Calculated properties

| compound | symmetry | system | functional | remark | result | experiment |
|---|---|---|---|---|---|---|
| orthorhombic Cu$_2$AlCo$_3$ | Amm2 | - | DFT (PBEsol) | - | volume per atom 11.1 Å^3/atom | - |
| tetragonal CuNpNO | P4/nmm | - | DFT (LDA) | - | magnetic moment 0.75 Bohr magnetons per atom | - |
| monoclinic SnZnAg$_2$STe$_3$ | Cm | - | mTASK | - | calculated E$_g$^dir 0.376 eV | - |
| CaAl2S4 | I4/m | - | DFT (r2SCAN) | doubtful | hole eff. mass (directional harmonic avg.) 1.332 m_e | - |
| rhombohedral Pt$_7$Nb$_6$ | R$\bar{3}$m | - | HISS | - | calculated band gap E$_g$ 0.00 eV | - |
| kyanite (Al$_2$SiO$_5$) | - | -2.4% axial strain in the [100] direction | rigid-ion Morse (force field) | - | volume per atom 9.0 Å^3/atom | unstrained Al2SiO5 (P-1): volume 9.17 Å³/atom (diffraction) |
| rhombohedral Sn$_6$AuPd | R$\bar{3}$ | - | DFT (r2SCAN) | - | enthalpy of formation -0.06 eV per atom | - |
| Sr2Mo2NO5 | P4/mmm | - | hybrid DFT (HSE06) | - | calculated band gap E$_g$ 0.00 eV | - |
| PtNi6Ge | P-6m2 | no spin | LDA (VWN) | doubtful: it includes the strain energy of another functional's geometry | relative energy E$_{rel}$ (FM-initialized state taken as zero) -0.07 meV per Ni atom | - |
| monoclinic ordered Hf$_{0.5}$Ti$_{0.5}$MoO$_4$ | P2/m | - | SCAN | doubtful: it includes the strain energy of another functional's geometry | enthalpy of formation -2.81 eV per atom | - |
| orthorhombic Cu$_2$LaCaSi$_4$ | Amm2 | - | PET-OMat-S (machine-learned potential) | - | enthalpy of formation -0.49 eV per atom | - |
| NbRuCo4 | F-43m | +1.5% biaxial strain in the (111) plane, other dimensions held | rSCAN | - | density of states N(E) averaged over approximately E$_F$ ± 0.2 eV 0.803 states/eV per atom; degree of spin polarisation around E$_F$ -34.20 %; max. atomic spin moment m$_s$ 1.872 μ_B | - |
| tetragonal NaHSe | P4mm | - | HSE06+D3(BJ) | - | median optical transition energy 7.587 eV | - |
| CrRuFeGa | F-43m | - | PET-OMat-S (machine-learned potential) | - | isotropic aggregate V$_P$ 5.733 km/s; isotropic aggregate V$_S$ 2.996 km/s; Debye temperature from elastic constants 429.6 K | - |
| Ca2HfTiO6 | P4/mbm | - | MACE-MPA-0+D3(BJ) (machine-learned potential) | - | highest zone-center phonon frequency of the computed cell 852.3 cm-1; E − E(I4/m ordering) 4.903 meV atom⁻¹ | - |
| tetragonal Sn$_2$FeSrGe | I4mm | - | DFT (PBEsol) | - | B$_0$ 65 GPa | - |
| trigonal AlLaO$_3$ | P3m1 | - | revTPSS | doubtful: it includes the strain energy of another functional's geometry | enthalpy of formation -2.77 eV per atom | AlLaO3 (perovskite, R-3c): formation enthalpy -1801.6 kJ/mol (298 K) |
| Co4CuRhAl2 | Cmmm | - | DFT (r2SCAN) | - | density of states N(E) averaged over approximately E$_F$ ± 0.2 eV 0.521 states/eV per atom; degree of spin polarisation around E$_F$ -34.31 %; max. atomic spin moment m$_s$ 1.585 μ_B | - |
| monoclinic InNb$_2$O$_6$ | C2/m | - | hybrid DFT (HSE06) | doubtful: it includes the strain energy of another functional's geometry | enthalpy of formation -2.39 eV per atom | - |
| monoclinic Sc$_4$AsS$_4$ | C2/m | +4.5% axial strain in the [100] direction | DFT (LDA) | - | calculated band gap E$_g$ 0.00 eV | - |
| monoclinic InCuSe$_2$ | C2/m | - | hybrid DFT (HSE06) | doubtful: it includes the strain energy of another functional's geometry | E − E(R$\bar{3}$m ordering) 5.930 meV atom⁻¹ | - |
| rhombohedral VB$_3$ | R$\bar{3}$m | -1.6% axial strain in the [1$\bar{1}$00] direction | DFT (PBEsol) | - | volume per atom 7.6 Å^3/atom | - |
| cubic IrNbCa$_2$O$_6$ | Fm$\bar{3}$m | - | DFT (PBEsol) | - | density 6.306 g/cm^3; average nearest-neighbor distance 2.120 Å; lattice constant a 7.862 Å; average distance from the Ca site to its 12 nearest neighbors 2.780 Å | - |
| trigonal ordered Cd$_{0.125}$Hg$_{0.875}$S$_{0.625}$Se$_{0.375}$ | P3m1 | - | DFT (r2SCAN) | - | density 7.258 g/cm^3; average nearest-neighbor distance 2.586 Å; lattice constant a 4.260 Å; lattice parameter c 27.86 Å; average distance from the Hg site to its 4 nearest neighbors 2.617 Å | - |